Computed values

crystal & symmetry & experiment & functional & volume per atom [Å³/atom] \\
\hline
Ta2O5 & Cmmm & Ta2O5 (Pmmm): volume 12.73 Å³/atom (diffraction) & CHGNet 0.3.0 (machine-learned potential) & 14.1 \\